Simulation summary

Calculations on monoclinic BeZnSe$_{2}$ (Pm) with MACE-MPA-0 (machine-learned potential) yield an atomic volume of 20 Å^3/atom.
With PET-OMat-S (machine-learned potential), we obtain for tetragonal MnGe$_{2}$SeTe$_{2}$ (I4/mmm) (remark: not the ground state) an atomic volume of 25 Å^3/atom.
With PET-OMAD-S (machine-learned potential), we obtain for HgSnBi2 (Fm-3m) (at 1.5 GPa) an atomic volume of 27 Å^3/atom.
With HSE06, we obtain for alpha-WC an atomic volume of 10 Å^3/atom. In the lab, it shows a volume of 10.38 Å³/atom (300 K, diffraction).
Calculations on tetragonal Y$_{4}$Hf$_{3}$ (I4/mmm) ((001)-plane biaxial strain: +1%) with PBEsol yield an atomic volume of 26 Å^3/atom.
Calculations on intermetallic NbWMn4 (P-3m1, trigonal) (+3% biaxial strain in the (0001) plane) with r²SCAN+SOC yield an atomic volume of 13 Å^3/atom.
With MS2, we obtain for trigonal InMnGaH$_{6}$ (P312) an atomic volume of 10 Å^3/atom.
Calculations on triclinic Cu$_{2}$CdGeSe$_{4}$ (P1) with r2SCAN yield an atomic volume of 23 Å^3/atom.